First-principles data

At the MACE-MPA-0 (machine-learned potential) level, rhombohedral LuLiK2Cl6 (R-3m) (remark: without LO-TO splitting) shows a top optical phonon of 343 cm-1. According to GGA-PBEsol, rhombohedral ordered CuSn0.5Ge0.5O3 (R3) has a lowest optical phonon at the zone centre (negative if imaginary) of 127.3 cm⁻¹. At the SCAN level, orthorhombic zinc indium selenide (Aem2) (remark: doubtful: it includes the strain energy of another functional's geometry) shows an energy relative to the I-4 order of 10.24 meV/atom. At the GGA-PBEsol level, orthorhombic Mn2Ca3O7 (Cmc21) (+1.5% uniaxial strain along [001]) shows a calculated band gap of 0.59 eV. Experiment gives unstrained Mn2Ca3O7 (Cmc21) a band gap of 1.29 eV (polycrystal, 295 K, diffuse reflectance). At the MACE-MPA-0 (machine-learned potential) level, orthorhombic ordered PtGe0.5Si0.5 (Pmc21) (-2% biaxial strain in the (001) plane) shows a volume of 15.7 Å³/atom. According to GGA-PBEsol, trigonal ordered Ge0.25Si0.75C (P3m1) (+0.75% uniaxial strain along [0001]) has a volume of 10.8 Å³/atom. According to AM05, Y2OTe2 (P-6m2) (-1% uniaxial strain along [0001]) has an energy relative to the unstrained cell of 1.514 meV/atom and a uniaxial stress, positive in tension of -1.743 GPa. According to LDA, trigonal ReW2NbS8 (P3m1) has a density of states within about 0.4 eV of the Fermi level of 0.381 states/eV per atom. According to LDA, MgZn4S5 (R3m) (at 16 GPa) has a hole mass (harmonic mean over directions) of 0.449 m_e. According to HSE06@PBE, GaAl5PSb4As (Pm) (+1.5% biaxial strain in the (100) plane) has a calculated smallest direct gap of 0.900 eV. According to r²SCAN, orthorhombic Zr2FeKO6 (Amm2) (remark: not the ground state; doubtful: it includes the strain energy of another functional's geometry) has an energy of formation of -2.68 eV/atom. According to optB88-vdW, monoclinic SnHfS2Se2 (Cm) (+2.4% biaxial strain in the (001) plane) has an energy relative to the unstrained cell of 6.654 meV/atom and a mean in-plane stress, positive in tension of 1.668 GPa. According to GGA-PBE, trigonal SnSi5 (P3m1) (+1% biaxial strain in the (0001) plane, other dimensions held) has a mean distance to the nearest neighbour of 2.412 Å, a shortest distance from Sn to its first shell of neighbours of 2.541 Å and a longest distance from Sn to its first shell of neighbours of 2.629 Å. According to PET-OMat-S (machine-learned potential), orthorhombic VTa2O6 (Cmmm) has an elastic Debye temperature of 475.2 K. At the GGA-PBEsol level, perovskite cesium cadmium fluoride (+2% biaxial strain in the (111) plane) shows an energy relative to the unstrained cell of 3.410 meV/atom and a mean in-plane stress, positive in tension of 1.720 GPa. At the LDA level, monoclinic SnNbS2Se2 (P2/m) (-2.4% biaxial strain in the (100) plane) shows a volume of 21.6 Å³/atom. At the HSE06@PBE level, K6TaNbO16 (C2) (-3% biaxial strain in the (001) plane) shows a calculated band gap of 5.22 eV. According to GW (G₀W₀@PBE), CsLiCrO4 (F-43m) has a calculated smallest direct gap of 5.910 eV. At the LDA level, trigonal Zn2CaSb2 (P-3m1) (-1.5% biaxial strain in the (0001) plane) shows a calculated band gap of 0.00 eV. When unstrained Zn2CaSb2 (P-3m1) is measured, the band gap is 0.26 eV (polycrystal, thermal gap from the Seebeck maximum). At the GGA-PBEsol level, Pd2Ni2SiGe3 (Pm) (+2% biaxial strain in the (001) plane, other dimensions held) shows a density of states within about 0.2 eV of the Fermi level of 0.301 states/eV per atom, an energy relative to the unstrained cell of 11.40 meV/atom and a mean in-plane stress, positive in tension of 6.233 GPa. At the GGA-PBE level, TiNbN2 (P4/mmm) (+1.5% biaxial strain in the (001) plane, other dimensions held) shows a density of states within about 0.2 eV of the Fermi level of 0.492 states/eV per atom, a mean Fermi velocity of 7.492 10⁵ m/s, an energy relative to the unstrained cell of 9.113 meV/atom and a mean in-plane stress, positive in tension of 10.19 GPa. According to GGA-PBEsol, orthorhombic Ag2MgSiS4 (Aem2) has a volume of 21.1 Å³/atom. At the GGA-PBE level, 2H-NbLiS2 (-3.6% uniaxial strain along [11-20]) shows a calculated smallest direct gap of 1.487 eV. According to GLLB-SC, zinc-blende gallium arsenide (F-43m) (+2% biaxial strain in the (110) plane, other dimensions held) has a calculated band gap of 0.50 eV. Measurements on unstrained GaAs (cubic, F-43m) find a band gap of 1.42 eV (direct).